{"formula": "Ir2V3", "sg": "P4/mmm", "xc": "PBEsol", "ΔEf [eV per atom]": -0.38}
{"formula": "SnAg2MgS4", "sg": "I222", "xc": "HSE06", "ΔEf [eV per atom]": -0.59}
{"formula": "Nb2Mo2S7Se", "sg": "P3m1", "xc": "rVV10", "remark": "doubtful: it includes the strain energy of another functional's geometry", "ΔEf [eV per atom]": -0.99}
{"formula": "Ta2Nb3Pd", "sg": "Cmmm", "xc": "PBEsol", "ΔEf [eV per atom]": -0.09}
{"formula": "ordered Mg0.5Zn0.25Cd0.25O", "sg": "C2/m", "xc": "PBEsol", "ΔEf [eV per atom]": -1.98}
{"formula": "SiN2O7", "sg": "P6_3/m", "xc": "MACE-MPA-0 (machine-learned potential)", "ΔEf [eV per atom]": -0.42}
{"formula": "TiCo4Rh3", "sg": "Pmm2", "xc": "SevenNet-0 (machine-learned potential)", "ΔEf [eV per atom]": -0.14}
{"formula": "In2LiS3I", "sg": "Cm", "xc": "PET-OMAD-S (machine-learned potential)", "ΔEf [eV per atom]": -0.78}
{"formula": "CuInO", "sg": "P2_1/m", "xc": "r²SCAN", "ΔEf [eV per atom]": -0.54}
{"formula": "Mo2Cu3", "sg": "P4/nmm", "xc": "MS-PBEl", "remark": "doubtful: it includes the strain energy of another functional's geometry", "ΔEf [eV per atom]": 0.19}
{"formula": "Co4Hf3Ge4", "sg": "Immm", "xc": "r²SCAN", "ΔEf [eV per atom]": -0.55}
{"formula": "Ni3Co3Ir", "sg": "R3m", "xc": "SevenNet-0 (machine-learned potential)", "ΔEf [eV per atom]": 0.08}
{"formula": "Pb2Cd2SnSe5", "sg": "P-1", "case": "P-1 order with 50% unlike pairs", "xc": "PBEsol", "ΔEf [eV per atom]": -0.48}
{"formula": "Sc3Zn4", "sg": "I4/mmm", "xc": "r²SCAN", "ΔEf [eV per atom]": -0.24}
{"formula": "LiSrSeF", "sg": "P4/nmm", "xc": "r²SCAN-L", "ΔEf [eV per atom]": -2.62}
{"formula": "USb2", "sg": "P4/nmm", "xc": "r²SCAN", "ΔEf [eV per atom]": -0.44, "measured": "formation enthalpy -175.7 kJ/mol (298.15 K, National Bureau of Standards evaluation of thermochemical data)"}
{"formula": "PtCr2WN", "sg": "P4/mmm", "xc": "LDA", "remark": "doubtful: it includes the strain energy of another functional's geometry", "ΔEf [eV per atom]": -0.37}
{"formula": "SnLa2N2Se2", "sg": "I4/mmm", "xc": "PBEsol", "ΔEf [eV per atom]": -1.27}
{"formula": "ordered TiRhGa0.5Al0.5", "sg": "P-6m2", "xc": "optB88-vdW", "remark": "doubtful: it includes the strain energy of another functional's geometry", "ΔEf [eV per atom]": -0.75}
{"formula": "HfGeO4", "sg": "P2_1/c", "xc": "r²SCAN", "ΔEf [eV per atom]": -2.81}
{"formula": "SnGe3Se3Te", "sg": "Pm", "xc": "rev-vdW-DF2", "ΔEf [eV per atom]": -0.22}
{"formula": "Pd6FeMg", "sg": "Cmcm", "xc": "r²SCAN", "ΔEf [eV per atom]": -0.31}
{"formula": "ZnIr3V2", "sg": "P4/mmm", "xc": "rSCAN", "remark": "doubtful: it includes the strain energy of another functional's geometry", "ΔEf [eV per atom]": -0.50}
{"formula": "Ge2Si5", "sg": "R3m", "xc": "PBEsol", "ΔEf [eV per atom]": 0.01}
{"formula": "C5F2BrI2N", "sg": "P2_1/c", "xc": "r²SCAN+D3(BJ)", "ΔEf [eV per atom]": -0.31}
{"formula": "Al5Cu3NiCo", "sg": "P4mm", "xc": "MACE-MPA-0 (machine-learned potential)", "ΔEf [eV per atom]": -0.38}
{"formula": "HgCu3Au4", "sg": "I4/mmm", "xc": "LDA", "remark": "doubtful: it includes the strain energy of another functional's geometry", "ΔEf [eV per atom]": -0.01}
{"formula": "CSe2", "sg": "P-3m1", "xc": "PET-OMat-S (machine-learned potential)", "remark": "doubtful: it includes the strain energy of another functional's geometry", "ΔEf [eV per atom]": 1.32}
{"formula": "In4Ga2AsSb5", "sg": "Pmm2", "xc": "SCAN", "remark": "doubtful: it includes the strain energy of another functional's geometry", "ΔEf [eV per atom]": -0.17}
{"formula": "Ni3Co3Fe", "sg": "R3m", "xc": "BEEF-vdW", "remark": "doubtful: it includes the strain energy of another functional's geometry", "ΔEf [eV per atom]": 0.02}
{"formula": "TlIBr6", "sg": "R-3m", "xc": "r²SCAN", "ΔEf [eV per atom]": -0.30}
{"formula": "Sn2TaZrSe8", "sg": "P2/m", "xc": "MS-B86bl", "remark": "doubtful: it includes the strain energy of another functional's geometry", "ΔEf [eV per atom]": -0.62}